MgBe2N2 (P-3m1) by PET-MAD-S 1.6 (machine-learned potential) -> V/N 8 Å3/atom; vs experimental value: volume = 7.70 Å³/atom (diffraction)
Na2CrF5 (C2/c) by PBE+U -> largest atomic spin magnetic moment 2.910 μB
ScInN2 (P3m1) by PBE0 -> computed Eg^dir 2.955 eV
Mg3ZnO4 (Imm2), +1% uniaxial strain parallel to [100] by PBE -> hole eff. mass (directional harmonic avg.) 1.977 mₑ, energy difference ΔE with respect to the unstrained lattice 0.320 meV/atom, stress along the uniaxial loading direction (positive for tension) 0.952 GPa
Na2TaNbO6 (P4/m) by PBE (remark: doubtful) -> CBM effective mass 0.43 mₑ
NbCoAl (Amm2) by PBE -> near-Fermi-level density of states (DOS, window half-width ≈ 0.4 eV) 0.936 states/eV per atom
In3GaSe4 (P3m1) by PET-MAD-S 1.6+D3(BJ) (machine-learned potential) -> V/N 28 Å3/atom
Au3InSn4 (P-3m1) by LDA -> near-Fermi-level density of states (DOS, window half-width ≈ 0.4 eV) 0.401 states/eV per atom
Ba2Al4AsP3 (P21), -1.5% uniaxial strain parallel to [100] by r²SCAN+D3(BJ)+SOC (remark: doubtful: it includes the strain energy of another functional's geometry) -> energy difference ΔE with respect to the unstrained lattice 0.311 meV/atom
bunsenite (nickel oxide), -2% isotropic strain within the (110) plane by rigid-ion Morse (force field) -> energy difference ΔE with respect to the unstrained lattice 9.286 meV/atom, mean in-plane stress (negative in compression) -8.326 GPa
cadmium selenide (CdSe) (P63/mmc) by PBE+D3(BJ) -> modulus of rigidity (Hill average) 13.94 GPa, VRH Young's modulus 39.13 GPa, E − E_rocksalt 34.25 meV/atom, VRH Poisson's ratio 0.404, longitudinal wave speed cL in a polycrystal 3.527 km/s, shear sound speed (polycrystalline) 1.417 km/s; vs experimental value: CdSe (P63mc): shear modulus = 15.29 GPa (polycrystal, 295 K, from pulse-echo speeds of sound), Young's modulus = 42 GPa, Poisson's ratio = 0.37, longitudinal speed of sound = 3.68 km/s (polycrystal, 295 K, ultrasonic pulse-echo), transverse speed of sound = 1.59 km/s
wurtzite GaP (P63mc), +0.5% uniaxial strain along [11-20] by GW (G₀W₀@PBE) -> computed band-gap energy 2.0 eV; vs experimental value: GaP (P63mc): band gap = 2.19 eV (nanostructure, film, 10 K, photoluminescence excitation)
Bi2Se (P-3m1), biaxially strained by +2.4% in the (10-10) plane, cell otherwise fixed by GFN1-xTB (tight binding) -> energy difference ΔE with respect to the unstrained lattice -7.073 meV/atom, mean in-plane stress (negative in compression) 1.275 GPa
NiAs-type TiSe (P63/mmc) by PET-OMat-S (machine-learned potential) -> V/N 17 Å3/atom; vs experimental value: volume = 17.06 Å³/atom (diffraction)
Mg3AsBi (Cmme), 2 GPa by PBE -> a-axis lattice constant 8.208 angstrom, unit cell dimension b 9.849 angstrom, cell length c 6.425 angstrom, density 4.563 g cm⁻³, mean distance to the closest neighbouring atom 2.688 angstrom, shortest Bi–neighbor distance in the first coordination shell 2.921 angstrom
6H-silicon carbide (P63mc), starting from the P63mc structure by SevenNet-l3i5 (machine-learned potential) -> total energy with respect to the R3m structure -0.15 meV/atom
TaNb2W4Al (P4/mmm), +2.4% isotropic strain within the (110) plane by PET-MAD-S 1.6 (machine-learned potential) -> energy difference ΔE with respect to the unstrained lattice 16.89 meV/atom, mean in-plane stress (negative in compression) 6.618 GPa
Sc2O3 (P-3m1) by PBE -> total (electronic + ionic) dielectric constant 31; vs experimental value: Sc2O3 (bixbyite, Ia-3): static permittivity = 14
CaH12O6I2 (P321) by SevenNet-l3i5 (machine-learned potential) -> modulus of rigidity (Hill average) 7.87 GPa, VRH Young's modulus 20.24 GPa, elastic stiffness c11 30.65 GPa, elastic stiffness c12 18.11 GPa, elastic stiffness c13 6.52 GPa, elastic stiffness c33 23.24 GPa
Pd2Au7Sn3 (P3m1) by rSCAN (remark: doubtful: it includes the strain energy of another functional's geometry) -> E_f -0.1 eV/atom
In3AsSb2 (I-4m2), +2.25% biaxial strain in the (001) plane by PET-MAD-S 1.6 (machine-learned potential) -> frequency of the lowest Γ-point optical mode (negative values denote imaginary frequencies) 43.52 cm^-1
Sn2GeSi (P-4m2), -1% isotropic strain within the (001) plane by PBEsol -> a-axis lattice constant 4.242 angstrom, cell length c 6.098 angstrom, density 5.118 g cm⁻³, mean distance to the closest neighbouring atom 2.604 angstrom, shortest Si–neighbor distance in the first coordination shell 2.596 angstrom, maximum first-shell bond length around silicon 2.596 angstrom
zincblende cadmium sulfide (F-43m), -0.5% isotropic strain within the (001) plane by PBE (remark: doubtful) -> total (electronic + ionic) dielectric constant 10; vs experimental value: unstrained CdS (P63mc): static permittivity = 8.9 (300 K)
ZnPb (P-6m2) by PBEsol -> density 9.585 g cm⁻³, mean distance to the closest neighbouring atom 2.982 angstrom, a-axis lattice constant 3.547 angstrom, cell length c 4.334 angstrom, ⟨dNN⟩ (Zn site, 12-fold coordination) 3.264 angstrom